Simulation summary

Crystal; Symmetry; Case; measured; Theory; Result
Ti2SrPbO6; P4/mmm; -; -; revPBE; directional harmonic mean hole mass ⟨1/mh*⟩⁻¹ 0.520 m0
B2 NiMn; Pm-3m; on the lattice of NiAl; -; DFT-PBEsol; total magnetic moment per atom 2.1 μB per atom
trigonal tellurium; -; +1.2% uniaxial strain along [0001]; -; DFT-PBE; frequency of the lowest Γ-point optical mode (negative values denote imaginary frequencies) 80.08 cm⁻¹
cubic lanthanum aluminate; -; +1% biaxial strain in the (001) plane, other dimensions held; unstrained LaAlO3 (R-3c): band gap 5.6 eV (single crystal, optical measurement); DFT-PBEsol; theoretical smallest direct gap 3.468 eV
Si6CGe5; P3m1; -; -; DFT (LDA); average DOS within approximately ±0.4 eV of the Fermi level 0.077 states/eV per atom
GaAl4InN6; P3m1; -; -; PET-OMat-S (machine-learned potential); elastic constant C44 93.30 GPa
AlN (aluminum nitride); -; +1.2% uniaxial strain along [0001]; unstrained AlN (2H, P63mc): band gap 6.05 eV (direct); HSE06@PBE; theoretical energy gap 5.5 eV
Ag3Pt; Cmmm; -; -; PET-MAD-S 1.6 (machine-learned potential); ΔEf 0.0 eV per atom
GaIn2SbAs2; P3m1; -; -; PET-OMAD-S (machine-learned potential); ΔEf -0.2 eV per atom
LaW2MnO8; P-1; -; -; PBE+U; ΔEf -2.6 eV per atom
GeSiO4; C2; -4.5% uniaxial strain along [001]; -; DFT-r2SCAN; theoretical smallest direct gap 4.935 eV
Fe2Co2PtNi3; P4mm; -3% uniaxial strain along [001]; -; DFT-PBE; "average DOS within approximately ±0.2 eV of the Fermi level 0.714 states/eV per atom; spin polarisation in the vicinity of the Fermi level -52.00 %; highest spin moment of any atom 2.910 μB; E(ε) − E(0) 5.120 meV atom⁻¹; uniaxial stress σ (positive in tension) -4.267 GPa"